Simulation summary

Sn2ScKO6 in Amm2, orthorhombic; DFT (r2SCAN); average volume per atom: 13.3 Å^3/atom
CaMoO3 in Cmcm, -3% biaxial strain in the (001) plane; DFT (PBEsol); average volume per atom: 10.6 Å^3/atom; vs lab value: unstrained CaMoO3 (Pnma): volume = 11.84 Å³/atom (diffraction)